{"compound": "AuLiBa₂As₂", "space_group": "P-6m2, hexagonal", "method": "HSE06 hybrid DFT", "V/N [Å³ per atom]": 27.3}
{"compound": "2H-CuAlO2", "space_group": "P63/mmc", "method": "GGA-PBEsol", "V/N [Å³ per atom]": 9.9, "observed": "volume = 9.99 Å³/atom (diffraction)"}
{"compound": "L12 CrNi3", "space_group": "Pm-3m", "system": "+2% uniaxial strain along [001]", "method": "MS-PBEl", "V/N [Å³ per atom]": 11.0}
{"compound": "Ga₂In₄P₃As₃", "space_group": "P3m1, trigonal", "system": "4 GPa", "method": "HSE06 hybrid DFT", "V/N [Å³ per atom]": 23.9}
{"compound": "AuSr₂As", "space_group": "Fm-3m, cubic", "method": "r2SCAN meta-GGA", "V/N [Å³ per atom]": 27.6}
{"compound": "L12 Cu3Al", "space_group": "Pm-3m", "method": "HSEsol+SOC", "V/N [Å³ per atom]": 12.1}
{"compound": "ordered Ga₀.₄Al₀.₆As", "space_group": "Cm, monoclinic", "system": "-1.6% uniaxial deformation along [100]", "method": "HSE03", "V/N [Å³ per atom]": 22.8}
{"compound": "Bi₂Sb₂S₃Te₃", "space_group": "R-3m, rhombohedral", "method": "rVV10", "V/N [Å³ per atom]": 30.2}
{"compound": "Ca₃Sr₃GeO₈", "space_group": "C2/m, monoclinic", "system": "biaxial ε∥ = +3%, (001) plane", "method": "r2SCAN+D3(BJ)", "V/N [Å³ per atom]": 15.9}
{"compound": "BaSr2La", "space_group": "P4/mmm", "method": "MS1", "V/N [Å³ per atom]": 53.6}
{"compound": "Mg4AuCu", "space_group": "I422", "method": "DFT-LDA", "V/N [Å³ per atom]": 17.8}
{"compound": "Al₄CuTi", "space_group": "P3m1, trigonal", "method": "MS-B86bl", "V/N [Å³ per atom]": 15.8}
{"compound": "La₂ZnTiO₆ (lanthanum zinc titanate)", "space_group": "R-3, rhombohedral", "method": "GGA-PBEsol", "V/N [Å³ per atom]": 12.1, "observed": "La2ZnTiO6 (P21/c): volume = 12.33 Å³/atom (diffraction)"}
{"compound": "Pb₂Cd₂SeTe₃", "space_group": "R3m, rhombohedral", "method": "GGA-PBEsol", "V/N [Å³ per atom]": 37.8}
{"compound": "Ga3AlP4", "space_group": "Pmm2", "method": "GGA-PBEsol", "V/N [Å³ per atom]": 20.2}
{"compound": "HfAu", "space_group": "P4/nmm", "method": "GGA-PBEsol", "V/N [Å³ per atom]": 18.7}